{"formula": "SnPbSi6", "sg": "R3m, rhombohedral", "case": "Si(Sn)[0] defect, 32-atom cell, from the pure elements", "xc": "DFT (LDA)", "remark": "doubtful: it includes the strain energy of another functional's geometry", "formation energy [eV]": 0.05}
{"formula": "ordered Sn0.75Ge0.25O2", "sg": "Immm, orthorhombic", "case": "O(i)[0] defect, 24-atom cell, from the pure elements", "xc": "PBE+D3(BJ)", "remark": "doubtful: it includes the strain energy of another functional's geometry", "formation energy [eV]": 2.44}
{"formula": "scheelite-type ZrSiO4(001)", "case": "8.0 Å film", "xc": "SevenNet-l3i5 (machine-learned potential)", "specific surface energy [J/m^2]": 0.90}
{"formula": "InAl2N3", "sg": "Cm, monoclinic", "case": "O(N) defect (site 2 of 6), 1 in 18", "xc": "DFT-r2SCAN", "substitutional energy [eV]": -1.58}
{"formula": "delafossite AgInO2", "sg": "R-3m, rhombohedral", "case": "Pb(In) defect, 1 in 7", "xc": "DFT-PBEsol", "calculated maximum bandgap in the neighbourhood of the Fermi energy [eV]": 0.624, "calculated energy of the lowest unoccupied state relative to the highest occupied state [eV]": 0.000, "observed": "undoped AgInO2 (α, delafossite, R-3m): band gap = 1.92 eV"}
{"formula": "1T-HfSe2", "case": "atomically thin sheet, 4 layers", "xc": "PBE+D3(BJ)", "CBM depth below vacuum [eV]": 5.08}
{"formula": "MgZn3Cl8", "sg": "P1", "case": "Br substituting for Cl (site 4 of 8), 1 in 16", "xc": "DFT-r2SCAN", "remark": "doubtful: two programs disagree under PBEsol", "lattice parameter c [Å]": 7.861, "relative change in volume per atom [%]": 1.353}
{"formula": "LaNiZn(10-10)", "sg": "P-62m, hexagonal", "case": "12.3 Å film", "xc": "DFT-PBEsol", "average nearest-neighbor distance ⟨dNN⟩ [Å]": 2.655, "film thickness measured between the outermost atomic centers [Å]": 11.00, "closest atom–atom distance [Å]": 2.496}
{"formula": "FeNiB2(010)", "sg": "Amm2, orthorhombic", "case": "4.3 Å film", "xc": "DFT-PBEsol", "net spin moment [μ_B/atom]": 0.35}
{"formula": "MgAl2S2Se2", "sg": "I41md, tetragonal", "case": "Al(i)[0] defect, 28-atom cell", "xc": "revPBE", "calculated maximum bandgap in the neighbourhood of the Fermi energy [eV]": 0.360, "calculated energy of the lowest unoccupied state relative to the highest occupied state [eV]": 0.000}
{"formula": "ordered Ga0.5Al0.5As", "sg": "P1, triclinic", "case": "Ga(Al)[0] defect (site 2 of 2), 36-atom cell, from the pure elements", "xc": "PET-OMat-S+D3(BJ) (machine-learned potential)", "formation energy [eV]": 0.24}
{"formula": "ordered InSe0.5S0.5", "sg": "P-3m1, trigonal", "case": "atomically thin sheet, 1 layer", "xc": "DFT-HSE06", "calculated Eg^dir [eV]": 2.704}
{"formula": "monoclinic Cr3Te4(110)", "case": "11.2 Å film", "xc": "DFT-HSE06", "calculated bandgap [eV]": 0.00}
{"formula": "baddeleyite-type TiO2(100)", "case": "14.1 Å film", "xc": "DFT-PBE", "ionization potential [eV]": 7.60, "observed": "TiO2 (anatase, I41/amd): ionisation energy = 7.3 eV (valence band maximum relative to vacuum)"}
{"formula": "zinc-blende CdTe", "sg": "F-43m, cubic", "xc": "DFT-r2SCAN", "calculated bandgap [eV]": 1.18, "observed": "band gap = 1.5 eV (bulk)"}
{"formula": "GeSiC2", "sg": "R3m", "case": "(11-20) surface, 9.5 Å film, hydrogen-capped", "xc": "r²SCAN+D3(BJ)", "ionization potential [eV]": 4.96}
{"formula": "CaF2-type CoSi2", "xc": "PET-OMAD-S (machine-learned potential)", "volume [Å^3/atom]": 12.5, "observed": "volume = 12.87 Å³/atom (diffraction)"}
{"formula": "TiGeN2O", "sg": "Cc, monoclinic", "xc": "revPBE", "harmonic mean of the directional hole effective masses [m_0]": 1.973}
{"formula": "InAlN2", "sg": "Cm", "xc": "DFT-PBE", "a-axis length [Å]": 11.01, "unit cell dimension b [Å]": 3.328, "lattice parameter c [Å]": 9.472, "β (conventional cell) [deg]": 114.8}
{"formula": "ScInGa2O6", "sg": "R3, rhombohedral", "xc": "DFT-PBE", "remark": "doubtful: it includes the strain energy of another functional's geometry", "ΔE_mix vs. R3 ScIn3O6 and R3 ScGa3O6 [meV atom⁻¹]": 9.957}
{"formula": "6H-ZnS(10-10)", "case": "11.1 Å film", "xc": "DFT (LDA)", "CBM depth below vacuum [eV]": 4.62, "observed": "ZnS (phase not stated): electron affinity = 3.82 eV (300 K)"}
{"formula": "GaAlNP", "sg": "P3m1", "case": "neutral P vacancy (next to 1 Al and 3 Ga), under -1% of biaxial strain in the (0001) plane (on the ordered crystal's own axes), 32-atom cell, from the pure elements", "xc": "SevenNet-0+D3(BJ) (machine-learned potential)", "formation energy [eV]": 0.62}
{"formula": "Mg2CdZnS4", "sg": "Pm, monoclinic", "xc": "DFT-PBEsol", "average bond length from S to its 4 closest atoms [Å]": 2.438}
{"formula": "HfWFe2(110)", "sg": "P4/mmm, tetragonal", "case": "4.2 Å film", "xc": "DFT-PBEsol", "remark": "doubtful", "average nearest-neighbor distance ⟨dNN⟩ [Å]": 2.393, "film thickness measured between the outermost atomic centers [Å]": 2.332, "closest atom–atom distance [Å]": 2.317}
{"formula": "Sc2AlN3", "sg": "C2/m", "xc": "DFT-PBEsol", "volume [Å^3/atom]": 10.3}
{"formula": "FeCo4", "sg": "Immm, orthorhombic", "xc": "MEAM (force field)", "incompressibility [GPa]": 198}
{"formula": "Hf2CN", "sg": "R-3m, rhombohedral", "case": "O(C) defect, 1 in 7", "xc": "DFT-PBEsol", "mean density of states in a window of roughly ±0.4 eV centred on EF [states/eV per atom]": 0.221}
{"formula": "alpha-SnO", "sg": "P4/nmm, tetragonal", "case": "atomically thin sheet, 4 layers", "xc": "DFT (LDA)", "calculated bandgap [eV]": 0.28, "observed": "SnO (P4/nmm): optical gap = 4.2 eV (nanostructure, 1 layer, electron energy-loss onset)"}
{"formula": "ScTaO4", "sg": "Cmmm", "xc": "DFT-PBEsol", "average high-frequency dielectric constant": 5.354, "isotropically averaged refractive index n(λ → ∞)": 2.314}
{"formula": "rhombohedral Sb2Se3", "xc": "PBE+D3(BJ)", "a-axis length [Å]": 4.020, "lattice parameter c [Å]": 28.01, "calculated density [g/cc]": 6.104, "average nearest-neighbor distance ⟨dNN⟩ [Å]": 2.833, "average spacing between adjacent layers [Å]": 9.337, "observed": "Sb2Se3 (Pnma): density = 5.848 g/cm³; Sb2Se3 (R-3m): a = 4.02 Å (film, 15 nm, RHEED)"}
{"formula": "InGa2Se2S", "sg": "Cm, monoclinic", "case": "atomically thin sheet, 1 layer", "xc": "DFT-PBE", "CBM effective mass [m_0]": 0.20}
{"formula": "GeSi2N4", "sg": "P21/m, monoclinic", "case": "C(N) defect (site 3 of 4), 1 in 16", "xc": "DFT-PBEsol", "total magnetization of the cell [Bohr magnetons]": 1, "largest local spin magnetic moment μ_spin [Bohr magnetons]": 0.385}